Simulation summary

Crystal & Space group & Case & Functional & Remark & Result & measured \\
\hline
orthorhombic Al7Ag & Fmmm, no. 69 & - & r²SCAN & - & resistivity at 300 K 6 μΩ cm & - \\
orthorhombic SnAu2BaSe4 & I222, no. 23 & - & r²SCAN & without LO-TO splitting & highest zone-center phonon 231 cm-1 & - \\
orthorhombic Nb2WCN2 & Amm2, no. 38 & - & GGA-PBEsol & without LO-TO splitting & highest zone-center phonon 651 cm-1 & - \\
trigonal AlIn2As2Sb & P3m1, no. 156 & - & GGA-PBEsol & - & elastic constant C44 23.58 GPa; Poisson's ratio (Hill average) 0.293; Vickers hardness (empirical estimate) 3.895 GPa; longitudinal speed of sound in a polycrystal 4.137 km/s; transverse speed of sound in a polycrystal 2.238 km/s; elastic Debye temperature 243.8 K & - \\
ZrSe2I2 & C2/m & -1% biaxial strain in the (001) plane & r2SCAN+D3(BJ)-ATM & - & energy relative to the unstrained cell 1.437 meV/atom; mean in-plane stress, positive in tension -0.711 GPa & - \\
orthorhombic Al2Ni3Y & Cmmm, no. 65 & - & r²SCAN & - & density of states within about 0.2 eV of the Fermi level 0.718 states/eV per atom; Drude plasma energy (mean over directions) 5.167 eV; resistivity times mean free path, ρλ (mean over directions) 9.234 10⁻¹⁶ Ω m² & - \\
Cs2OsO2F4 & C2/m & +2.4% uniaxial strain along [001] & GGA-PBEsol & doubtful & static dielectric constant 9 & - \\
ilmenite-type ZnGeO3 & - & - & GGA-PBEsol & - & computed band gap 2.3 eV & - \\
orthorhombic Pt2Ta & Cmcm, no. 63 & - & GGA-PBEsol & - & resistivity at 300 K 22 μΩ cm & - \\
tetragonal ZnCu2GeSe4 & I-4, no. 82 & - & r²SCAN & - & lowest optical phonon at the zone centre (negative if imaginary) 62.35 cm⁻¹ & - \\
orthorhombic Ag3In & Pmmm, no. 47 & - & r²SCAN & - & electron-phonon coupling constant λ 0.351; electrons' mean free path at 300 K 17.23 nm & - \\
cubic Y2BaO4 & Fd-3m, no. 227 & - & r2SCAN+D3(BJ)-ATM & - & formation energy -3.6 eV/atom & - \\
rhombohedral CIN & R3m, no. 160 & under 1 GPa pressure & PET-MAD-S 1.6+D3(BJ) (machine-learned potential) & without LO-TO splitting & highest zone-center phonon 2148 cm-1 & CIN (R3m) at ambient pressure: highest zone-centre phonon 2172 cm⁻¹ (78 K, Raman) \\
trigonal RuInNaH6 & P312, no. 149 & - & HSE & - & computed smallest direct gap 3.299 eV; shear modulus (Hill average) 18.28 GPa; Young's modulus (Hill average) 48.23 GPa; elastic constant C11 131.0 GPa; elastic constant C12 66.55 GPa; elastic constant C13 12.74 GPa & - \\
NiRe2O8 & P-3m1 & - & SCAN+rVV10 & doubtful & electron effective mass 9.10 m_e & - \\
tetragonal Sr4GeS5 & I4/mmm, no. 139 & - & GGA-PBEsol & - & hole mass (harmonic mean over directions) 0.256 m_e; shear modulus (Hill average) 34.15 GPa; Young's modulus (Hill average) 85.05 GPa; elastic constant C11 101.3 GPa; elastic constant C12 47.75 GPa & - \\